GaInAsSb [R3m], +4.5% uniaxial strain along [0001] by SevenNet-0 (machine-learned potential) → atomic volume 30.4 Å3/atom
cubic BaZrO3 by DFT (PBE) → atomic volume 15.1 Å3/atom [experiment: volume 14.73 Å³/atom (diffraction)]
Janus SnSSe [P3m1], +0.5% biaxial strain in the (0001) plane by PET-OMAD-S+D3(BJ) (machine-learned potential) → atomic volume 22.3 Å3/atom
tetragonal NaTlZn2H6 (sodium thallium zinc hydride) [P4/mmm], at p = 5 GPa by DFT (LDA) → atomic volume 9.4 Å3/atom
rhombohedral Zn2SnSiO6 [R3], biaxial ε∥ = +2%, (11-20) plane by DFT (LDA) → atomic volume 9.9 Å3/atom
hexagonal intermetallic Hf3Cr2Al3 [P6_3/mcm] by MACE-MPA-0 (machine-learned potential) → atomic volume 16.9 Å3/atom
Te-I by DFT (LDA) → atomic volume 32.1 Å3/atom [experiment: volume 34.00 Å³/atom (diffraction)]
orthorhombic intermetallic W4Mo3 [Fmmm] by DFT (PBEsol) → atomic volume 15.6 Å3/atom